DFT results

VPd3 (Pm-3m, #221) / SevenNet-0 (machine-learned potential) / highest Γ-point phonon frequency of the simulation cell: 226.9 cm⁻¹
Hf5NbAu2 (P-4m2, #115) / PBEsol / bulk elastic modulus: 150 GPa
antiperovskite La3InO, at 1.5 GPa / HSE06 (remark: without LO-TO splitting) / maximum zone-center phonon frequency (no LO-TO splitting): 353 cm⁻¹
GaSb, +2% biaxial strain in the (001) plane / r2SCAN (remark: without LO-TO splitting) / maximum zone-center phonon frequency (no LO-TO splitting): 216 cm⁻¹ [observed: unstrained GaSb (zinc blende, F-43m): highest zone-centre phonon 225.6 cm⁻¹ (Raman scattering)]
BaCu2O2 (I41/amd, #141), at 6 GPa / PBEsol (remark: without LO-TO splitting) / maximum zone-center phonon frequency (no LO-TO splitting): 626 cm⁻¹
Hf3SSe4Te (P3m1, #156), -0.5% uniaxial strain along [11-20] / r2SCAN+D3(BJ) (remark: without LO-TO splitting) / maximum zone-center phonon frequency (no LO-TO splitting): 300 cm⁻¹
NbTa2C2 (R-3m, #166) / HSE06 / mean atomic volume: 12.7 Å³/atom
Cu2CdSiTe4 (I-42m, #121), on the lattice of Cu2ZnSiTe4 / DD-r2SCANH / theoretical direct gap E_g,dir: 1.473 eV
Sr2Zn2GeSn (P-6m2, #187) / HSE06 / ΔE_f: -0.55 eV atom⁻¹
FeAu3 (Pmmn, #59) / HSE06 / theoretical bandgap energy: 0.00 eV
Mn3HgTe4 (P1), -3% uniaxial strain along [010] / HSE12s / maximum spin magnetic moment on a single atom: 4.710 μB / E_strain: 4.513 meV per atom / axial stress under uniaxial loading (tensile positive): -1.402 GPa
ScSe (P63mc, #186) / SevenNet-0 (machine-learned potential) (remark: doubtful: it relaxed to a cell whose proportions differ from the given one's by over 8%) / mean atomic volume: 27.0 Å³/atom [observed: ScSe (Fm-3m): volume 20.09 Å³/atom (diffraction)]
InAlN2 (R3m, #160), -1.6% biaxial strain in the (10-10) plane / r2SCAN / a-axis lattice constant: 3.320 Å / cell length c: 16.16 Å / volumetric mass density: 5.564 g cm⁻³ / mean distance to the closest neighbouring atom: 1.933 Å / shortest N nearest-neighbour distance: 1.837 Å / largest N–ligand distance in the first coordination shell: 2.157 Å
V6Mo3AlZn2 (Immm, #71) / PBEsol / electronic DOS in a window of about ±0.4 eV centered on the Fermi energy: 1.000 states/eV per atom / Hill shear modulus: 48.08 GPa / Hill-averaged Young's modulus: 133.4 GPa / highest Γ-point phonon frequency of the simulation cell: 367.0 cm⁻¹ / E_mix (ref. V2MoAl and V2MoZn, both Fm-3m): -1.067 meV per atom / Poisson's ratio (Voigt–Reuss–Hill average): 0.387
BaRaSe2 (P4/mmm, #123), 1 + 1 superlattice / PBEsol / ΔE_f: -1.98 eV atom⁻¹
A-type Y2O3 (P-3m1) / HSE06 / theoretical bandgap energy: 5.75 eV [observed: Y2O3 (Ia-3): band gap 5.6 eV (approximate value)]